First-principles data

Within LAK, a neutral vacant Ru site (4-fold site) in CaRu6P4 (P-6m2) (vs. pure elements, 33 atoms/cell) (remark: doubtful: it includes the strain energy of another functional's geometry) is found to have an energy of formation of 0.85 eV.

Cu-site Ag in H2CuSe2O6 (P2_1/c) (sublattice concentration 1/4) was studied in r²SCAN (remark: not the ground state), where its a equals 5.956 angstrom, its unit-cell parameter b equals 7.411 angstrom, its c-axis lattice parameter equals 8.652 angstrom, its average distance from the dopant site to its 4 nearest neighbors equals 2.145 angstrom and its volumetric strain based on volume per atom equals 3.275 %.

Hf substituting for Sc in ScVO4 (C2/c) (1 in 4) was studied in GGA-PBEsol, where its total spin magnetic moment of the cell equals 0.998 μ_B and its max. atomic spin moment ms equals 0.289 μ_B.

Ti-site Zr in Fe2TiO5 (C2/c) (sublattice concentration 1/4) was studied in HSE (remark: doubtful: it includes the strain energy of another functional's geometry), where its substitution energy equals -0.69 eV.

The (0001) facet of Mg4PdAu2 (R-3m) (slab thickness = 21.9 Å) was studied in HSE, where its DOS near EF (about ±0.2 eV) equals 0.304 states/eV per atom.

Within HISS+SOC, the (110) facet of TaCoCuAl (F-43m) (slab thickness = 6.3 Å) is found to have a calculated bandgap of 0.00 eV.

Within rVV10, GeS (Cmcm) is found to have a mean atomic volume of 24.8 Å^3/atom. As measured, GeS (Pnma) has a volume of 20.48 Å³/atom (diffraction).

Within r²SCAN, Ca2Fe2O4BrCl (Cm) is found to have a max. atomic spin moment ms of 4.091 μ_B and an enthalpy of mixing ΔH_mix from the C2/m end members CaFeO2Cl and CaFeO2Br of 3.140 meV atom⁻¹.

CuTa2O6 (P-1) was studied in GGA-PBEsol, where its mean nearest-neighbour distance equals 1.881 angstrom, its a equals 3.865 angstrom, its unit-cell parameter b equals 5.166 angstrom, its c-axis lattice parameter equals 6.422 angstrom and its average distance d_avg from Ta to the 5 nearest atoms equals 1.969 angstrom.

Within HISS, rhombohedral LaGaO3 (R-3c) is found to have a calculated bandgap of 6.55 eV. Measurements on LaGaO3 (orthorhombic perovskite, Pnma) find a band gap of 4.4 eV.

A neutral vacant Mn site in MnCrAlO4 spinel (Imma) (vs. pure elements, 28 atoms/cell) was studied in r²SCAN, where its energy of formation equals 5.08 eV.

Within r2SCAN+SOC, RuCu2Al6 (P-3m1) (remark: doubtful: it includes the strain energy of another functional's geometry) is found to have a formation energy of -0.26 eV per atom.

AlIn3SbTe3 (Immm) was studied in PET-MAD-S 1.6 (machine-learned potential), where its θD^el equals 215.1 K.

Within r2SCAN+SOC, BaMg2Ag4Zn (R-3m) is found to have a DOS near EF (about ±0.2 eV) of 0.431 states/eV per atom.

Within HSE, MoCo5PtAl (Amm2) is found to have a DOS near EF (about ±0.4 eV) of 0.370 states/eV per atom, an electron spin polarization in an energy window around EF of -5.83 % and a max. atomic spin moment ms of 1.903 μ_B.

A neutral Ta-on-W antisite in TaW2 (I4/mmm) (W-rich environment, 27 atoms per supercell) was studied in OFR2 (remark: doubtful: it includes the strain energy of another functional's geometry), where its energy of formation equals 0.47 eV.

Within GGA-PBEsol, FeSi2 (P4/mmm) is found to have a DOS near EF (about ±0.4 eV) of 0.405 states/eV per atom.

KCdBiCl6 (P312) was studied in HSE, where its mean atomic volume equals 32.4 Å^3/atom.

I-site S (site 2 of 8) in 8H polytype of CdI2 (P3m1) (sublattice concentration 1/24) was studied in rVV10, where its total spin magnetic moment of the cell equals 1 μ_B and its max. atomic spin moment ms equals 0.469 μ_B.

Ga-site Ti (site 1 of 2) in InGa2Sb3 (Cc) (sublattice concentration 1/12) was studied in r²SCAN, where its a equals 7.705 angstrom, its unit-cell parameter b equals 13.32 angstrom, its c-axis lattice parameter equals 7.706 angstrom, its average distance from the dopant site to its 4 nearest neighbors equals 2.725 angstrom and its volumetric strain based on volume per atom equals 0.688 %.

Within HSE, a neutral vacant Ru site in Ta2NbRu (Fm-3m) (vs. pure elements, 32 atoms/cell) (remark: doubtful: it includes the strain energy of another functional's geometry) is found to have an energy of formation of 5.55 eV.

Nb-site W in VTa2NbC4 (R-3m) (sublattice concentration 1/4) was studied in HSE, where its DOS near EF (about ±0.4 eV) equals 0.295 states/eV per atom.

Within DFT-LDA, Ti3Ru (Cmcm) is found to have a DOS near EF (about ±0.4 eV) of 1.071 states/eV per atom.

Pd-site Mn in PdIn (Pm-3m) (sublattice concentration 1/16) was studied in r²SCAN (remark: doubtful), where its total spin magnetic moment of the cell equals 3.438 μ_B.

NbVMo8Si6 (C2) was studied in r²SCAN, where its DOS near EF (about ±0.4 eV) equals 0.598 states/eV per atom.

Within GGA-PBEsol, the (100) surface of Y2Ge3N4O3 (P-421m) (3.9 Å film) is found to have a valence band maximum below the vacuum level of 4.65 eV.

Within PET-OMat-S (machine-learned potential), InGa4As5 (Cm) (remark: without LO-TO splitting) is found to have a highest-frequency Γ mode without LO–TO splitting of 246 cm^-1.

The (100) surface of AuSnBi2 (Pmmn) (7.8 Å film) was studied in r2SCAN+SOC (remark: doubtful: it includes the strain energy of another functional's geometry), where its surface energy per unit area equals 0.40 J/m².

CoSn (Pm-3m) was studied in DFT-LDA, where its DOS near EF (about ±0.4 eV) equals 0.861 states/eV per atom, its electron spin polarization in an energy window around EF equals -27.68 % and its max. atomic spin moment ms equals 0.467 μ_B.

Within GGA-PBEsol, the (110) facet of Fe2HfF8 (I-42m) (slab thickness = 3.5 Å) (remark: doubtful: the cell isn't fully relaxed) is found to have a total magnetic moment per atom of 0.73 μB/atom.

A neutral Ca vacancy (5-fold site) in Ca5TaN4F2 (Amm2) (36-atom cell, from the pure elements) was studied in GGA-PBEsol (remark: doubtful: a missing or small moment may come from starting with too little spin, or none), where its energy of formation equals -0.48 eV.

Mn2Al (Fmmm) was studied in r²SCAN, where its DOS near EF (about ±0.4 eV) equals 0.791 states/eV per atom.